NdO (Fm-3m): theory against experiment

Band gap. Experiment gives 0 eV (NaCl type, metallic, no gap). Calculations give 0.00 eV with HSE06 hybrid DFT, 0.00 eV with DFT (PBEsol), 0.00 eV with rSCAN and 0.00 eV with DFT (PBE).

Lattice constant a. Experiment gives 4.994 Å (rock salt, phase prepared at high pressure) and 5.007 Å (rocksalt, 300 K, powder XRD). Calculations give 5.035 Å with DFT (PBE).

Formation energy. Experiment gives -574.3 kJ/mol, or -2.976 eV/atom (formation enthalpy, rocksalt, powder, high temperature oxide melt solution calorimetry). Calculations give -2.966 eV/atom with r2SCAN meta-GGA, -2.931 eV/atom with DFT (PBE), -2.732 eV/atom with SevenNet-l3i5 (machine-learned potential) and -3.027 eV/atom with r2SCAN+rVV10.